Calculated properties

At the WC level, Ir$_5$Cr [Cmmm] (spins parallel) shows a net magnetic moment of 0.14 μB per atom. According to DFT (r2SCAN), Ca2ScFe3O8 [Cm] has a net magnetic moment of 1.07 μB per atom. According to hybrid DFT (HSE06), Cr$_2$P (dichromium phosphide) [Fm$\bar{3}$m] has a net magnetic moment of 2.31 μB per atom. According to HSEsol, Fe$_2$TeS$_6$ [P4$_2$/mnm] has a net magnetic moment of 0.68 μB per atom. According to DFT (PBEsol), Co3Pt3NiSn [Amm2] has a net magnetic moment of 0.78 μB per atom. According to WC, MnCd$_2$PN$_4$ [Fmm2] has a net magnetic moment of 0.00 μB per atom. According to DFT (PBEsol), Mn4NiAl5 [P4/mmm] (+2% biaxial strain in the (100) plane) has a net magnetic moment of 0.90 μB per atom. In the lab, unstrained Ni0.2Mn0.8Al (alloy, Pm-3m) shows a saturation moment per atom of 0.62 μB (4 K, vibrating sample magnetometry). At the DFT (r2SCAN) level, Ag$_4$FeY$_5$ [P4/mmm] shows a net magnetic moment of 0.16 μB per atom. At the r2SCAN-L level, CoAg [R-3m] (-0.8% biaxial strain in the (0001) plane) shows a net magnetic moment of 0.87 μB per atom. According to DFT (r2SCAN), Mn$_3$Zr$_2$Hf [P$\bar{3}$m1] (spins ferromagnetic) has a net magnetic moment of 1.26 μB per atom. According to SCAN, H$_4$Pb$_2$CuO$_4$Br$_2$ [P4mm] (on the lattice of H4Pb2CuO4Cl2) has a net magnetic moment of 0.08 μB per atom. At the SCAN level, Mn$_2$C [Pnnm] (+1.6% uniaxial strain along [010]) shows a net magnetic moment of 1.74 μB per atom. At the DFT (r2SCAN) level, RhCo$_7$ [I4/mmm] shows a net magnetic moment of 1.80 μB per atom. According to DFT (r2SCAN), Pt$_3$Co [Pm$\bar{3}$m] (+0.5% uniaxial strain along [001]) has a net magnetic moment of 0.76 μB per atom. When unstrained Co0.25Pt0.75 (Pm-3m) is measured, the saturation moment per atom is 0.61 μB. According to DFT (PBEsol), D03 trimanganese silicide (+1% uniaxial strain along [111]) (remark: doubtful) has a net magnetic moment of 0.27 μB per atom. At the DFT (PBEsol) level, Ni$_3$Pt$_2$Co$_2$ [R$\bar{3}$m] (-3.6% uniaxial strain along [1-100]) shows a net magnetic moment of 0.85 μB per atom.